First-principles data

compound; symmetry; functional; volume [Å³ per atom]; experiment
Na2SnGeF6; R3m; DFT-r2SCAN; 17.6; -
Na5SnSb4; P4/m; r2SCAN+rVV10; 25.4; -
PrCu2Si2; I4/mmm; DFT-r2SCAN; 16.6; -
ThPdAl; P-62m; DFT-r2SCAN; 21.4; -
Ta2P; Pnnm; DFT-r2SCAN; 15.8; -
CsVWO6; C2; DFT-r2SCAN; 14.7; -
Ba3CuZnSb3; Amm2; DFT-r2SCAN; 33.8; -
InO(OH); Pmn21; optB86b-vdW; 10.2; volume = 9.80 Å³/atom (diffraction)
CaPd2Zn3; P6/mmm; DFT-r2SCAN; 17.3; -
CdSn2Br6; R-3m; r2SCAN+rVV10; 31.9; -
Na3Sm2(BO3)3; Ima2; DFT-PBEsol; 11.5; -
NaYIr4; F-43m; DFT-r2SCAN; 17.3; -
TiCr2; Fd-3m; DFT-r2SCAN; 13.2; TiCr2 (P63/mmc): volume = 14.05 Å³/atom (diffraction)
TlPb2Te2Br; I4/mmm; DFT-r2SCAN; 35.9; -
Li2SrCd3; P6/mmm; DFT-r2SCAN; 23.7; -
Ta3Nb3BeSn2; P-62m; DFT-r2SCAN; 18.1; -
Li2Al3Si; P-4m2; DFT-r2SCAN; 18.6; -
RhBe5; F-43m; DFT-r2SCAN; 8.7; -
PbB2O4; R-3; DFT-r2SCAN; 13.0; -
NaAgSe; Cmcm; r2SCAN+rVV10; 22.2; -
LiBeB3N4; P63/mmc; r2SCAN+rVV10; 9.1; -
SrIrGe2; Cmcm; DFT-r2SCAN; 21.3; -
TiV3Mn4As4; P-43m; DFT-PBE; 15.1; -
Th2Ag; I4/mcm; DFT-PBE; 28.2; volume = 28.06 Å³/atom (diffraction)